First-principles data

Q: What does r2SCAN+rVV10 give for a (10-11) slab of Ba2CuO2I (R-3m, no. 166)?
A: The surface energy per unit area is 0.59 J m-2.

Q: What does HSE06 give for Na7Lu8AuS16 (C2/m, no. 12) (no spin)?
A: The E_f is -1.91 eV per atom.

Task: estimate the r2SCAN result for YMg2Ge2 (P4/mmm, no. 123).
Answer: calculated E_gap 0.00 eV

Task: estimate the r2SCAN result for Zn16SeS15 (I-43m, no. 217).
Answer: E_f -0.97 eV per atom

In experiments on InP (F-43m), the formation enthalpy is -88.7 kJ/mol (298 K).
Q: What does HSE06+D3 give for cubic InP (F-43m, no. 216)?
A: The E_f is -0.29 eV per atom.

Task: estimate the r2SCAN+rVV10 result for a (110) slab of Ce2SbTe (P4/mmm, no. 123).
Answer: WF 3.18 eV

Q: What does r2SCAN+rVV10 give for ScOs3B4 (Cmcm)?
A: The net magnetization is 0.00 μ_B/atom.

Experimentally, Mo2B (I4/mcm) has a formation enthalpy of -0.369 eV/atom (298 K).
Task: estimate the r2SCAN+rVV10 result for tetragonal Mo2B (I4/mcm).
Answer: E_f -0.34 eV per atom

Task: estimate the r2SCAN result for Zn16SbS15 (I-43m, no. 217).
Answer: highest magnetic moment on any atom 0.16 Bohr magnetons, spontaneous magnetization 0.02 T and magnitude of the spin polarisation of the Fermi-level density of states 85 %

Q: What does r2SCAN+rVV10 give for D022-ScAl3 (I4/mmm)?
A: The net magnetization is 0.00 μ_B/atom.

Task: estimate the LDA result for a (10-11) slab of AlB2-type TaB2 (P6/mmm, no. 191).
Answer: surface energy per unit area 2.02 J m-2

Q: What does r2SCAN give for a (211) slab of Heusler ScAu2In?
A: The surface energy per unit area is 1.12 J m-2.

Task: estimate the r2SCAN+rVV10 result for Ba2AuO2Br (R-3m, no. 166).
Answer: E_f -2.21 eV per atom

Task: estimate the r2SCAN result for wolframite-type ScTaO4.
Answer: mass density 6.89 g/cm3, decomposition energy (negative if stable) -72 meV atom⁻¹ and cohesive energy 7.35 eV per atom

Task: estimate the r2SCAN result for Y2Ir2Al (Immm).
Answer: mass density 9.70 g/cm3, decomposition energy (negative if stable) -25 meV atom⁻¹, cohesive energy 6.21 eV per atom and Fermi-level density of states 0.46 per eV per atom

Task: estimate the r2SCAN+rVV10 result for YGaBr (P-3m1, no. 164).
Answer: average volume per atom 25.7 Å^3/atom

Task: estimate the r2SCAN+rVV10 result for the (211) surface of Heusler Cu2ZrAl (Fm-3m).
Answer: WF 3.95 eV

Task: estimate the r2SCAN result for a (110) slab of Zn16AsS15 (I-43m, no. 217) (another cut).
Answer: surface energy per unit area 0.54 J m-2

Q: What does r2SCAN give for NbSi31 (I-43m, no. 217)?
A: The mass density is 2.44 g/cm3, the decomposition energy (negative if stable) is 149 meV atom⁻¹, the cohesive energy is 4.62 eV per atom and the Fermi-level density of states is 0.23 per eV per atom.

As measured, BaTa2O6 (hexagonal, P6/mmm) has a density of 7.65 g/cm³ (experimental density).
Task: estimate the r2SCAN result for BaTa2O6 (P-31m, no. 162).
Answer: mass density 7.01 g/cm3, decomposition energy (negative if stable) 16 meV atom⁻¹ and cohesive energy 7.12 eV per atom

Task: estimate the Slack's formula on r2SCAN's elastic constants result for Ca15CoS16 (I4/mmm, no. 139).
Answer: Slack-model lattice thermal conductivity κ_L at room temperature 5.9 W m-1 K-1

Q: What does r2SCAN give for a (100) slab of Mg26MnO27 (Fm-3m, no. 225) (another cut)?
A: The surface energy per unit area is 1.10 J m-2.

Task: estimate the HSE06 result for SrAlGeH (P3m1, no. 156).
Answer: calculated E_gap 1.21 eV

Q: What does r2SCAN+rVV10 give for Li2RhPb (F-43m, no. 216)?
A: The net magnetization is 0.00 μ_B/atom.

Q: What does r2SCAN give for RuSi31 (I-43m, no. 217)?
A: The net magnetization is 0.00 μ_B/atom.

Task: estimate the r2SCAN+rVV10 result for CaCo2Si2 (I4/mmm, no. 139).
Answer: mass density 4.85 g/cm3, decomposition energy (negative if stable) -45 meV atom⁻¹, cohesive energy 4.92 eV per atom and Fermi-level density of states 0.32 per eV per atom

Q: What does r2SCANh give for Ga16PN15 (P3m1)?
A: The net magnetization is 0.00 μ_B/atom.

Task: estimate the r2SCAN+rVV10 result for Li2RhIn (F-43m).
Answer: average volume per atom 15.2 Å^3/atom

When Ga2O3 (C2/m) is measured, the formation enthalpy is -1080 kJ/mol (298 K).
Q: What does r2SCAN give for β-Ga2O3 (C2/m)?
A: The E_f is -2.09 eV per atom.

As measured, LaRhIn2 (Cmcm) has a volume of 22.85 Å³/atom (diffraction).
Q: What does r2SCAN+rVV10 give for LaRhIn2 (Cmcm, no. 63)?
A: The average volume per atom is 22.9 Å^3/atom.

Q: What does r2SCAN+rVV10 give for LaRhGe2 (Cmcm, no. 63)?
A: The mass density is 7.86 g/cm3, the decomposition energy (negative if stable) is -11 meV atom⁻¹, the cohesive energy is 5.49 eV per atom and the Fermi-level density of states is 0.44 per eV per atom.

Task: estimate the r2SCAN result for Ca2Ir2Cd (Immm, no. 71).
Answer: average volume per atom 21.8 Å^3/atom